DFT results

MACE-MPA-0 (machine-learned potential) predicts that ordered Hf0.75Ti0.25N (R-3m, rhombohedral) has a volume per atom of 11.2 Å³ per atom.
EAM (force field) gives Fe7Pd (Cmmm, orthorhombic) (+2% uniaxial strain parallel to [100]) a volume per atom of 12.2 Å³ per atom.
PET-MAD-S 1.6 (machine-learned potential) gives GaBAs2 (R3m, rhombohedral) a volume per atom of 18.0 Å³ per atom.
When unstrained BN (F-43m) is measured, the volume is 5.91 Å³/atom (diffraction). PET-OMAD-S (machine-learned potential) predicts that w-boron nitride (+2.4% uniaxial strain parallel to [1-100]) has a volume per atom of 6.0 Å³ per atom.